Simulation summary

Calculations on Cu5Ni (P4/mmm) with PBEsol yield a formation energy from the elements of 0.01 eV per atom.
Calculations on an atomically thin sheet of Pb3MgI8 (P2/m) (N = 2 layers) with PBE+D3(BJ) yield an effective mass of electrons of 0.28 m_e.
With PET-OMAD-S (machine-learned potential), we obtain for a (0 0 1) slab of Pb4Pt (Ccce) (6.7 Å slab) a surface energy per unit area of 0.57 J/m2.
Calculations on a (1 1 0) slab of Pt4Ru (I4/mmm) (3.9 Å slab) with PBEsol yield a work function φ of 5.74 eV.
Calculations on a (1 0 0) slab of RbGeCl3 (P21/m) (5.5 Å slab) with PBEsol yield a calculated smallest valence-to-conduction band gap at the same k-point of 3.857 eV. Measurements on bulk RbGeCl3 (P21/m) find an optical gap of 3.9 eV (powder, UV-visible absorption edge).
With r2SCAN, we obtain for Br substituting for S (next to 1 Ta and 2 W) in a sheet of TaWMoS6 (1 in 30) a cell parameter a of 3.256 Å, a b lattice parameter of 16.88 Å, a separation of the outermost nuclei along the surface normal of 3.397 Å, an average distance from the impurity site to the 3 nearest atoms of 2.653 Å and a change in the in-plane area per atom of 0.101 %.
With PBEsol, we obtain for a (1 1 1) slab of antifluorite PbMg2 (8.0 Å slab) a surface energy per unit area of 0.46 J/m2.
With PBEsol, we obtain for a (1 0 0) slab of CdBaSbF (P4/nmm) (9.3 Å slab) an electron affinity (EA) of 2.46 eV.
Calculations on an atomically thin sheet of AlCl3 (C2/m) (layer number N = 1) with HSE06@PBE yield an electron affinity (EA) of 1.79 eV.
Calculations on a neutral O vacancy in TiGeO4 (I41/a) (24-atom cell) with PBEsol yield a largest displacement of a host atom of 0.373 Å.
With PBE, we obtain for a neutral V_N center (next to 4 Si) in GeSi5N8 (R-3m) (28-atom supercell, referenced to the pure elements) a formation energy of 4.91 eV.
Calculations on the (11-20) surface of PtAs (P63/mmc) (3.9 Å film) with PBEsol (remark: doubtful) yield a density of states within about 0.4 eV of the Fermi energy of 0.362 states/eV per atom.